First-principles data

Sn4GeS5Se5 in Cm by r²SCAN+D3(BJ) → conduction-band effective mass 0.43 m_e
ordered CaNbSn0.5Ge0.5 in Cmcm by DFT-PBEsol → enthalpy of formation -0.39 eV atom⁻¹
CsZnInP2 in C2/m, (010) surface plane, film thickness 4.2 Å by DFT-HSE06 → calculated band gap 2.09 eV
Sb2AsS2, two-dimensional (2D) nanosheet by DFT-PBEsol → EA 3.58 eV
GeSiC in I41md, (110) surface plane, film thickness 4.7 Å by r²SCAN+SOC → ionisation energy 3.88 eV
Mn6Co5Ga in Cmmm, (010) surface plane, film thickness 12.0 Å by DFT-r2SCAN → calculated band gap 0.00 eV
Hf5S8Se2 in P3m1, Cl substituting for Se (site 1 of 2), 1 in 6 by r²SCAN+D3(BJ) (remark: doubtful: the moment doesn't fit the electron count, so bands are partly filled on this k-mesh) → total magnetic moment per cell 0.552 Bohr magnetons, maximum atom-resolved spin moment 0.081 Bohr magnetons
La8Ir3Te4Se in R-3m, neutral selenium-on-iridium antisite, 32-atom cell, chemical potentials of the pure elements by r²SCAN+rVV10+SOC (remark: doubtful: it includes the strain energy of another functional's geometry) → defect formation enthalpy ΔHf -3.52 eV
FeCo2InN in P4/mmm, oxygen dopant on a nitrogen site, 1 in every 6 substituted by DFT-r2SCAN (remark: doubtful) → substitution energy -0.35 eV
Ni6Cu3Sn2Sb in P-3m1, (10-10) surface plane, film thickness 3.6 Å by DFT-PBEsol → mean density of states in a window of roughly ±0.2 eV centred on EF 0.676 states/eV per atom
LaCu2P2 in P-3m1, (10-11) surface plane, film thickness 12.1 Å by HISS → work function Φ 4.39 eV
Hf3Sn2S5Se5 in P3m1, chromium dopant on a tin site (site 2 of 2), 1 in every 6 substituted by r²SCAN+rVV10 (remark: doubtful: the moment doesn't fit the electron count, so bands are partly filled on this k-mesh) → total magnetic moment per cell 2.262 Bohr magnetons, maximum atom-resolved spin moment 2.809 Bohr magnetons
La3SnSb2 in Immm, (100) surface plane, film thickness 9.0 Å by DFT (LDA) → work function Φ 3.88 eV
pyrite PdSe2 by HISS → V/N 19.9 Å³ per atom [observed: PdSe2 (Pbca): volume = 21.20 Å³/atom (diffraction)]
IrSbAs in P21/c, (001) surface plane, film thickness 5.9 Å by PET-MAD-S 1.6+D3(BJ) (machine-learned potential) → surface formation energy 1.46 J m⁻²
InAl3B2P6 in P3m1, Si substituting for Al (site 1 of 3), 1 in 9 by DFT-r2SCAN (remark: doubtful) → total magnetic moment per cell 0.250 Bohr magnetons, maximum atom-resolved spin moment 0.016 Bohr magnetons